Ni2YSrO5 [P4/mmm, No. 123]
functional: PBE+U
energy of formation: -2.33 eV/atom

CuBr2 [P4/mmm]
functional: PBE+D3(BJ)
volume: 29.6 Å³/atom
expt.: CuBr2 (C2/m): volume 25.58 Å³/atom (293 K, diffraction)

L12 NiFe3 [Pm-3m, No. 221], -0.5% uniaxial strain along [001]
functional: DFT (PBE)
calculated band gap: 0.00 eV

CdNi3Ge4Se8 [Pm, No. 6]
functional: r2SCAN meta-GGA
calculated band gap: 0.00 eV

BaTiO3 [Amm2], -0.5% biaxial strain in the (001) plane
functional: HSE03
calculated smallest direct gap: 4.056 eV
expt.: unstrained BaTiO3 (tetragonal, P4mm): smallest direct gap 3.05 eV (single crystal, 298 K, from k^2 extrapolation, optical absorption edge)

Hf2V2Si3Ge [Pm], +2.4% biaxial strain in the (001) plane
functional: r2SCAN meta-GGA
density of states within about 0.2 eV of the Fermi level: 0.543 states/eV per atom
mean in-plane stress, positive in tension: 5.795 GPa

Pb2SrZr3O9 [P4/mmm]
functional: DFT (PBE)
volume: 14.6 Å³/atom

TaVC2 [P4/mmm], on the lattice of TaNbC2
functional: DFT (PBE)
density of states within about 0.2 eV of the Fermi level: 0.584 states/eV per atom
mean Fermi velocity: 4.645 10⁵ m/s
shear modulus (Hill average): 162.0 GPa
Young's modulus (Hill average): 385.2 GPa
elastic constant C11: 433.7 GPa
elastic constant C12: 96.36 GPa

NiPdGe2 [P21/c, No. 14], +1.5% biaxial strain in the (001) plane
functional: DFT (PBE)
volume: 15.4 Å³/atom

Ti2SrBaO6 [P4/mmm, No. 123], at 12 GPa
functional: DFT-LDA
remark: doubtful
hole mass (harmonic mean over directions): 1.051 m_e

Al3InO6 [R3, No. 146], +0.8% biaxial strain in the (0001) plane
functional: DFT (PBEsol)
energy relative to the unstrained cell: 1.748 meV/atom
mean in-plane stress, positive in tension: 3.942 GPa

MgSO4 [Cmcm, No. 63], -2.25% uniaxial strain along [010], other dimensions held
functional: r2SCAN meta-GGA
calculated band gap: 6.78 eV

Li2SbNbO6 [R-3, No. 148], -1% uniaxial strain along [11-20]
functional: DFT (PBEsol)
energy relative to the unstrained cell: 0.720 meV/atom
uniaxial stress, positive in tension: -2.209 GPa

MoWS2Se2 [P-6m2, No. 187]
functional: PET-MAD-S 1.6+D3(BJ) (machine-learned potential)
bulk modulus: 60 GPa

InP [P63mc, No. 186], at 10 GPa
functional: DFT-LDA
remark: without LO-TO splitting
top optical phonon: 388 cm-1
expt.: InP (zinc blende, F-43m) at ambient pressure: highest zone-centre phonon 305 cm⁻¹ (single crystal, 300 K, Raman scattering)

KLuSeTe [Pmm2]
functional: HSE06@PBE
calculated band gap: 2.50 eV

NbTa3C4 [Cmmm, No. 65], +3% uniaxial strain along [001]
functional: DFT (PBE)
density of states within about 0.2 eV of the Fermi level: 0.333 states/eV per atom
uniaxial stress, positive in tension: 13.55 GPa

Ge2Si4C [Cm]
functional: PET-OMAD-S (machine-learned potential)
bulk modulus: 98 GPa

Co3LiO6 [C2/m, No. 12], -1% biaxial strain in the (001) plane
functional: PET-OMat-S (machine-learned potential)
volume: 9.9 Å³/atom

TlInClBr [P4mm], +2% uniaxial strain along [001]
functional: DFT (PBE)
lattice constant a: 3.965 Å
lattice constant c: 8.178 Å
density: 5.612 g/cm³
mean distance to the nearest neighbour: 3.252 Å
shortest distance from Cl to its first shell of neighbours: 3.211 Å
longest distance from Cl to its first shell of neighbours: 4.093 Å

Ge2SiN4 [Pm, No. 6], -2% uniaxial strain along [010]
functional: DFT-LDA
lattice constant a: 7.887 Å
lattice constant b: 2.947 Å
lattice constant c: 7.898 Å
density: 4.784 g/cm³
mean distance to the nearest neighbour: 1.768 Å
shortest distance from N to its first shell of neighbours: 1.733 Å

In2GaP3 [P3m1]
functional: DFT (PBE)
density: 4.419 g/cm³
mean distance to the nearest neighbour: 2.479 Å
lattice constant a: 4.109 Å
lattice constant c: 10.08 Å
mean distance from the P site to its 4 nearest neighbours: 2.519 Å

Al5GaAs6 [Cm, No. 8], -2% uniaxial strain along [100]
functional: DFT (PBE)
lattice constant a: 14.75 Å
lattice constant b: 4.069 Å
lattice constant c: 9.732 Å
density: 3.865 g/cm³
mean distance to the nearest neighbour: 2.471 Å
shortest distance from Ga to its first shell of neighbours: 2.487 Å

W6Ta [Fmmm, No. 69], +2% biaxial strain in the (010) plane
functional: SevenNet-l3i5 (machine-learned potential)
volume: 16.7 Å³/atom

L10 PdFe [P4/mmm, No. 123]
functional: DFT (PBE)
density of states within about 0.2 eV of the Fermi level: 0.622 states/eV per atom
mean Fermi velocity: 4.923 10⁵ m/s
spin polarisation near the Fermi level: -56.50 %
largest spin moment on one atom: 2.917 μB
expt.: ordered moment 3.01 μB (for Fe, extrapolated from room temperature to 0 K, by neutron diffraction)

SnS2, sheet
functional: HSEsol
calculated smallest direct gap: 2.591 eV

Pb2TeSeO6 [Pm], -2% uniaxial strain along [010]
functional: SevenNet-l3i5 (machine-learned potential)
energy relative to the unstrained cell: 0.989 meV/atom
uniaxial stress, positive in tension: -0.909 GPa

SnGe [I-4m2, No. 119]
functional: DFT (PBEsol)
remark: without LO-TO splitting
top optical phonon: 157 cm-1

Ge3Si [C2/m, No. 12], -2% biaxial strain in the (001) plane
functional: GFN1-xTB (tight binding)
calculated band gap: 0.00 eV

ZnTi4GeC2 [P-6m2, No. 187]
functional: PET-MAD-S 1.6 (machine-learned potential)
volume: 13.4 Å³/atom

AlGaSc2O6 [Cm, No. 8], on the lattice of In2GaAlO6
functional: DFT-LDA
calculated band gap: 2.70 eV

W [Im-3m, No. 229]
functional: GFN1-xTB (tight binding)
longitudinal speed of sound in a polycrystal: 5.117 km/s
transverse speed of sound in a polycrystal: 2.776 km/s
elastic Debye temperature: 358.1 K
expt.: longitudinal speed of sound 5180 m/s, or 5.18 km/s (298 K, annealed), transverse speed of sound 2870 m/s, or 2.87 km/s (bcc), Debye temperature 388 K (calorimetric)